Computed values

With r2SCAN meta-GGA, we obtain for In1 O4 Ru1 (space group P2₁2₁2, #18) a volume of 11.6 Å³/atom.
Calculations on B1 Fe1 Y1 (space group P4/nmm, #129) with r2SCAN meta-GGA yield a volume of 15.9 Å³/atom.
With GGA-PBEsol, we obtain for Mn11 Nb4 V3 (space group P3̄m1, #164) an energy of formation of -0.10 eV/atom.
With r²SCAN+rVV10, we obtain for Cd2PbAs2 (space group P-3m1) an energy of formation of -0.17 eV/atom.
Calculations on Ir2 Mg1 Zn5 (space group P4/mmm, #123) with r2SCAN meta-GGA yield an energy above competing phases of 35 meV/atom and a states at Fermi level of 0.32 per eV per atom.
With HSE06 hybrid DFT, we obtain for orthorhombic CsFeO₂ a largest atomic moment of 3.71 μB, a magnetisation of 0.00 T and a lead of parallel spins over the best other order of -337 meV per magnetic atom. When it is measured, the ordered moment is 3.9 μB (for Fe, neutron powder diffraction).
With r²SCAN+rVV10, we obtain for Cl6 Pt1 W1 (space group P1̄, #2) a calculated band gap of 0.47 eV.
With r2SCAN meta-GGA, we obtain for Ga2 O6 Ru1 (space group P2₁/c, #14) a density of 5.77 g/cm³, an energy above competing phases of 58 meV/atom and a cohesive energy of 4.73 eV/atom.
Calculations on Ga3 P2 Rh1 (space group Cm, #8) with r²SCAN+rVV10 yield a volume of 18.0 Å³/atom.
Calculations on In4 O5 W1 (space group P4/nmm, #129) with r2SCAN meta-GGA yield a density of 6.78 g/cm³, an energy above competing phases of 77 meV/atom, a cohesive energy of 4.66 eV/atom and a states at Fermi level of 0.14 per eV per atom.
With r2SCAN meta-GGA, we obtain for Ca3 O5 Sr2 (space group C2/m, #12) a density of 4.13 g/cm³, an energy above competing phases of 27 meV/atom and a cohesive energy of 5.50 eV/atom.
With r2SCAN meta-GGA, we obtain for the (101̄1) surface plane of O6 Si2 Zr1 (space group P3̄1m, #162) an ionization energy of 7.17 eV.
Calculations on Cu3TaSe3S (space group R3m) with HSE06 hybrid DFT yield a calculated band gap of 2.51 eV.
Calculations on Cs1 Ga1 Te2 (space group I4̄2d, #122) with HSE06 hybrid DFT yield a net moment of 0.00 μB/atom.
With r2SCAN meta-GGA, we obtain for Ni2 Pd11 Sb2 (space group C2/m, #12) an energy of formation of -0.22 eV/atom.
Calculations on Cl6 Li2 Tc1 (space group P3̄1m, #162) with HSE06 hybrid DFT yield a calculated band gap of 2.77 eV.
Calculations on In1 Sc1 Se3 (space group Fddd, #70) with r²SCAN+rVV10 yield a density of 5.26 g/cm³, an energy above competing phases of 61 meV/atom and a cohesive energy of 4.26 eV/atom.
Calculations on Al1 Mg1 Sb1 (space group P3̄m1, #164) with r²SCAN+rVV10 yield an energy of formation of -0.27 eV/atom.
With r²SCAN+rVV10, we obtain for Mn2 Pt1 Te1 (space group I4/mmm, #139) an energy of formation of -0.54 eV/atom.
Calculations on FeCN₃H₆S₂ (space group C2/c, #15) with derived from the RPA on the spins' coupling (on r²SCAN+U's orbitals) yield a lead of the best antiparallel order over parallel spins by the RPA of 559 meV per magnetic atom.
Calculations on Ga1 Nb1 S5 W1 (space group P1, #1) with r²SCAN+rVV10 yield an energy of formation of -0.99 eV/atom.
With HSE06, with r²SCAN's spin-orbit correction, we obtain for As2 Ba4 Te1 (space group Pnma, #62) a calculated band gap in the cell of 1.68 eV.
Calculations on N2 O7 Si1 (space group P1̄, #2) with HSE06+D3 (remark: the magnetic order is undecided) yield a largest atomic moment of 0.55 μB and a magnetisation of 0.08 T.
With r²SCANh, we obtain for B12 Cu6 O25 (space group C2, #5) (remark: the magnetic order is undecided) a largest atomic moment of 1.26 μB, a magnetisation of 0.06 T and a lead of parallel spins over the best other order of -3 meV per magnetic atom.
Calculations on Al6 Cr1 Fe1 Hf3 Zr1 (space group Pm, #6) with PBEsol+DMFT at 600 K with a fixed double counting yield a magnetic ions' share of the states at the poorer edge of the gap by DMFT, taken as 0 if there is no gap or a wide band sets it of 0.00 %.
With r²SCAN+rVV10, we obtain for B18 Cl32 Co3 N18 Ni4 V9 (space group P3m1, #156) a volume of 16.4 Å³/atom.
With r²SCAN+rVV10, we obtain for Cd2 Cu1 Ni1 Zn2 (space group Amm2, #38) a density of 9.12 g/cm³, an energy above competing phases of 33 meV/atom, a cohesive energy of 2.61 eV/atom and a states at Fermi level of 0.29 per eV per atom.
With r²SCAN+rVV10, we obtain for Au1 Ge1 P1 (space group Cc, #9) a density of 8.45 g/cm³, an energy above competing phases of -86 meV/atom and a cohesive energy of 3.97 eV/atom.
Calculations on Cr3 Cu1 S5 (space group Pna2₁, #33) with r2SCAN meta-GGA (remark: the magnetic order is undecided) yield a largest atomic moment of 2.78 μB, a magnetisation of 0.46 T and a lead of parallel spins over the best other order of -15 meV per magnetic atom.
Calculations on La1 O2 Zr1 (space group C2/m, #12) with r2SCAN meta-GGA (remark: the magnetic order is undecided) yield a largest atomic moment of 0.07 μB, a magnetisation of 0.02 T and a size of the spin polarisation at Fermi level of 19 %.
Calculations on Mo1 O7 W1 Zr1 (space group P1̄, #2) with r²SCAN+rVV10 yield a density of 6.81 g/cm³, an energy above competing phases of 31 meV/atom, a cohesive energy of 6.72 eV/atom and a states at Fermi level of 0.06 per eV per atom.
Calculations on Ge2 Mn2 Sc1 Ti1 (space group P6̄2m, #189) with r2SCAN meta-GGA yield a bulk modulus of 93 GPa.